DFT results

Sc2GaAlN4 in C2/m; PBEsol; volume 10.0 Å3/atom
Pb3SiCl2 in C2/m; PET-MAD-S 1.6 (machine-learned potential); volume 30.2 Å3/atom
LaNiB2 in Amm2; HSE06; volume 15.3 Å3/atom
Ru-Li-Zn compound RuLiZn2 in Fm-3m; WC; volume 13.1 Å3/atom
CGe2LaW2 in P4/mmm; HISS+SOC; volume 16.7 Å3/atom
R-31 in P21; PBEsol+D3; volume 12.1 Å3/atom [experimental value: volume = 13.39 Å³/atom (30 K, diffraction)]
Li3Tl in Fm-3m, at 1.5 GPa; SOGGA; volume 16.8 Å3/atom [experimental value: Li3Tl (Fm-3m) at ambient pressure: volume = 18.55 Å³/atom (diffraction)]
AlB2-type scandium diboride; PET-OMat-S (machine-learned potential); volume 10.1 Å3/atom [experimental value: volume = 10.08 Å³/atom (diffraction)]